First-principles data

- As2Cr4Y in No. 58: DFT (PBE) magnetic moment 0.0 μB/atom
- MoNP3W in No. 8: DFT (PBEsol) density of states within about 0.2 eV of the Fermi level 0.174 states/eV per atom
- Ba2Fe3As4 in Ibam: DFT (PBE) magnetic moment 0.0 μB/atom
- Al4TiW in No. 38: DFT-LDA (remark: doubtful: it includes the strain energy of another functional's geometry) formation energy -0.2 eV/atom
- Cd3HgS4 in No. 156: PBE+D3(BJ) (remark: doubtful: it includes the strain energy of another functional's geometry) formation energy -0.6 eV/atom
- CGe6Si5 in No. 156, under 10 GPa pressure: DFT (PBEsol) volume 18 Å³/atom
- Mn3Co4Ge4 in Immm: DFT (PBE) volume 14 Å³/atom
- delafossite CuO2Sc in No. 166, uniaxially strained by +1.2% along [0001]: DFT (PBE) (remark: doubtful) uniaxial stress, positive in tension 3.581 GPa
- CeKO4Ti in No. 129: DFT (PBEsol) (remark: doubtful) density of states within about 0.4 eV of the Fermi level 0.671 states/eV per atom, spin polarisation near the Fermi level 74.10 %
- In2AlN2As in P3m1: SevenNet-0 (machine-learned potential) lowest optical phonon at the zone centre (negative if imaginary) 31.30 cm⁻¹
- rock salt chromium mononitride: rSCAN (remark: not the ground state) theoretical band gap 0.0 eV
- Ge in Ia-3: DFT-LDA volume 21 Å³/atom [expt.: Ge (Fd-3m): volume = 22.64 Å³/atom (298 K, diffraction)]
- PbZrO3 in Pnma: LDA (VWN) theoretical band gap 2.6 eV
- c-hafnium dioxide: DFT (PBEsol) (remark: doubtful) mean distance to the nearest neighbour 2.185 Å, lattice constant a 5.047 Å, mean distance from the Hf site to its 8 nearest neighbours 2.185 Å [expt.: a = 5.11 Å (cubic)]
- AlBN2 in No. 156, -1.6% equibiaxial strain in (0001): DFT (PBEsol) volume 8 Å³/atom
- N3NbZr2 in No. 15: DFT (PBE) volume 12 Å³/atom
- AlAs3Ga2 in No. 44: PBEsol+D3(BJ) hole mass (harmonic mean over directions) 0.144 m_e
- BaEuSi4 in No. 164: DFT (PBE) volume 23 Å³/atom
- Cs2NaBiI6 in P4/mmm, P4/mmm order with 67% unlike pairs: r2SCAN meta-GGA density 4.384 g/cm³, mean distance to the nearest neighbour 3.322 Å
- Al2GaIn2P5 in No. 8, +2.25% (100) biaxial strain, out-of-plane dimension fixed: DFT (PBEsol) hole mass (harmonic mean over directions) 0.230 m_e, energy relative to the unstrained cell 12.28 meV/atom, mean in-plane stress, positive in tension 3.811 GPa
- AgAu4 in No. 12, uniaxially strained by +1.5% along [010]: DFT (PBE) density of states within about 0.2 eV of the Fermi level 0.268 states/eV per atom
- rock salt titanium mononitride, uniaxially strained by -1% along [001]: PBE+D3(BJ)-ATM lowest optical phonon at the zone centre (negative if imaginary) 527.1 cm⁻¹
- CoMnSn2 in No. 191: MACE-MPA-0 (machine-learned potential) (remark: without LO-TO splitting) highest zone-center phonon 249 cm-1
- AsB2Ga2N3 in No. 25, under 6 GPa pressure: rev-vdW-DF2 electron effective mass 0.43 m_e
- BCaHO3 in No. 14, -2% equibiaxial strain in (001): MACE-MPA-0 (machine-learned potential) volume 11 Å³/atom [expt.: unstrained BCaHO3 (P21/c): volume = 10.61 Å³/atom (diffraction)]
- Ga2Se3 in R-3c: PBEsol+D3(BJ) density of states at the Fermi level 0.017 states/eV per atom
- Ge2NiPd2Ru in No. 187, under 2.5 GPa pressure: DFT (PBE) density of states within about 0.2 eV of the Fermi level 0.544 states/eV per atom
- Bi2CuLaSe5 in No. 156: HSEsol theoretical band gap 0.6 eV
- Cd4KP3 in No. 166, -3% equibiaxial strain in (0001): PET-OMAD-S (machine-learned potential) energy relative to the unstrained cell 17.17 meV/atom, mean in-plane stress, positive in tension -4.043 GPa
- magnesium tin nitride in No. 156, at the lattice parameters of MgGeN2: PBE+D3(BJ) shear modulus (Hill average) 44.41 GPa, Young's modulus (Hill average) 124.9 GPa, elastic constant C11 317.7 GPa, elastic constant C12 202.8 GPa, elastic constant C13 160.9 GPa
- Au3In3Ti2 in No. 38, under 6 GPa pressure: r2SCAN meta-GGA density of states within about 0.2 eV of the Fermi level 0.567 states/eV per atom
- AsSe3Te3Y5 in No. 156: DFT-LDA density of states within about 0.4 eV of the Fermi level 0.571 states/eV per atom